formula & space group & case & method & remark & theoretical energy gap [eV] & measured \\
\hline
10H-SiC & P3m1 & +1% uniaxial strain along [0001] & PBE0-1/3 & - & 4.21 & unstrained SiC (4H, P63mc): band gap = 3.2 eV (300 K) \\
InAl7N5As3 & Pm & - & r2SCAN & - & 0.00 & - \\
ZrS2 & R-3m & - & PBE0 & - & 2.30 & ZrS2 (P-3m1): band gap = 1.82 eV \\
SrRuGa & P4/nmm & - & HSE06 & - & 0.00 & - \\
beta-cristobalite silica & I$\bar{4}$2d, No. 122 & applied [110]–[001] shear of +3% & PBEsol & - & 5.80 & unstrained SiO2 (amorphous, fused silica): band gap = 8.9 eV \\
zinc gallium telluride & P$\bar{4}$2m, No. 111 & same cell size and shape as ZnAl$_{2}$Te$_{4}$ & DD-r²SCANH & - & 1.53 & unstrained ZnGa2Te4 (defect chalcopyrite, I-4): band gap = 1.35 eV (298 K, structure uncertain) \\
iodyl fluoride & Cc, No. 9 & - & HSE06+D3(BJ) & doubtful: it relaxed to a cell whose proportions differ from the given one's by over 8% & 4.48 & - \\
LaLuCu$_{2}$O$_{2}$S$_{2}$ & P4mm, No. 99 & - & HISS & - & 2.98 & - \\
LuSbI$_{6}$ & C2, No. 5 & - & HSE06+D3 & - & 3.18 & - \\
tantalum pentoxide & Pmmn, No. 59 & (001) biaxial strain, ε$_{∥}$ = +4.5%, ε$_{⊥}$ = 0 & DSH & - & 4.32 & unstrained Ta2O5 (phase not stated): band gap = 3.9 eV \\
BaSrCrTaO$_{6}$ & F$\bar{4}$3m, No. 216 & P = 2 GPa & mBJ & not the ground state & 2.83 & - \\
GaAs & P63mc & on the lattice of InAs & LDA & - & 0.00 & unstrained GaAs (phase not stated): band gap = 1.43 eV (near room temperature) \\
HfPd$_{2}$O$_{6}$ & P$\bar{3}$1m, No. 162 & - & PBE0 & - & 3.39 & - \\
ordered In$_{0.2}$Al$_{0.8}$P & I$\bar{4}$m2, No. 119 & - & r²SCAN+D3(BJ) & - & 1.83 & - \\
ZrSe$_{5}$ & Cmcm, No. 63 & under uniaxial strain of -1.6% in the [001] direction & LDA & - & 0.00 & - \\
TaW$_{2}$Ti$_{2}$ & I4/mmm, No. 139 & same cell size and shape as TaW$_{2}$Mo$_{2}$ & HSE06 & - & 0.00 & - \\
WFe$_{2}$Ni & P4/mmm, No. 123 & P = 5 GPa & WC & - & 0.00 & - \\
SrYAl2 & Amm2 & - & LDA & - & 0.00 & - \\
Ag$_{2}$Bi$_{2}$SeTe$_{3}$ & C2/m, No. 12 & - & r2SCAN & - & 0.19 & - \\
VPt & P4/mmm, No. 123 & - & HSE12s & - & 0.00 & - \\
Al$_{3}$AsSb$_{2}$ & Imm2, No. 44 & P = 3 GPa & LAK & - & 1.50 & - \\
ordered Cd$_{0.25}$Zn$_{0.75}$Se & Pm, No. 6 & - & evGW@r²SCAN & - & 2.51 & Cd0.25Zn0.75Se (alloy, F-43m): band gap = 2.46 eV (film, 15 K, photoluminescence) \\
Ca$_{4}$N$_{4}$SeS & C2, No. 5 & - & HISS & doubtful & 0.58 & - \\
magnesium nitride & P6$_{3}$/mmc, No. 194 & - & TPSS & - & 1.51 & Mg3N2 (Ia-3): band gap = 2.8 eV \\
Ti2W2Co2CuPt & Fmmm & - & HSEsol & - & 0.00 & - \\
BeZnS$_{2}$ & P$\bar{4}$m2, No. 115 & P = 3 GPa & PBEsol & - & 2.84 & - \\
Mg$_{2}$CdZnO$_{4}$ & Cm, No. 8 & - & LDA & - & 1.41 & - \\
Sr3VPO8 & R3m & - & r²SCAN+D3(BJ)-ATM & - & 4.26 & - \\
RbCa2Cl5 & Immm & - & ωB97X & - & 11.12 & - \\
BaCaZr2O6 & Imm2 & - & HSE06 & - & 5.27 & - \\
BaMgS$_{2}$O$_{8}$ & R$\bar{3}$, No. 148 & - & HSE06 & - & 8.16 & - \\
ordered SnSe$_{0.25}$Te$_{0.75}$ & Pmmm, No. 47 & - & vdW-DF3-opt2 & - & 0.00 & - \\